C11H13ClN2O (P-1): theory against experiment

Volume
- calculated, rVV10: 9.441 Å³/atom
- calculated, r2SCAN+rVV10: 9.3 Å³/atom
- calculated, r2SCAN+D4: 9.482 Å³/atom
- calculated, HSE06+D3: 9.591 Å³/atom
- calculated, r2SCAN+D3(BJ): 9.4 Å³/atom
- measured: 9.93 Å³/atom (296 K, diffraction)